DFT results

LDA predicts that orthorhombic PTO (Amm2, orthorhombic) (remark: doubtful: it includes the strain energy of another functional's geometry) has a ΔHf of -2.64 eV per atom. As measured, PbTiO3 (P4mm) has a formation enthalpy of -1191 kJ/mol (single crystal, 298 K, Knudsen effusion mass spectrometry with DSC heat capacities).

r2SCAN gives orthorhombic InCu3O2 (indium copper oxide) (Pmma, orthorhombic) (under an applied pressure of 16 GPa) a volumetric mass density of 7.803 g/cc, an average distance from each atom to its closest neighbor of 1.929 angstrom, a shortest In–neighbor distance in the first coordination shell of 2.243 angstrom, a longest In–neighbour distance in the first coordination sphere of 2.243 angstrom and a relative volume variation of -22.79 %.

PET-OMAD-S (machine-learned potential) gives fluorite-type nickel disilicide ([111] axis strained by +2%, remaining dimensions unchanged) an energy relative to the unstrained structure of 3.246 meV per atom and a σ (uniaxial, tension positive) of 4.000 GPa.

PBEsol predicts that rhombohedral Na4LiF5 (sodium lithium fluoride) (R-3m, rhombohedral) (uniaxially strained by +1% along [0001]) has an average lateral strain of -0.260 %.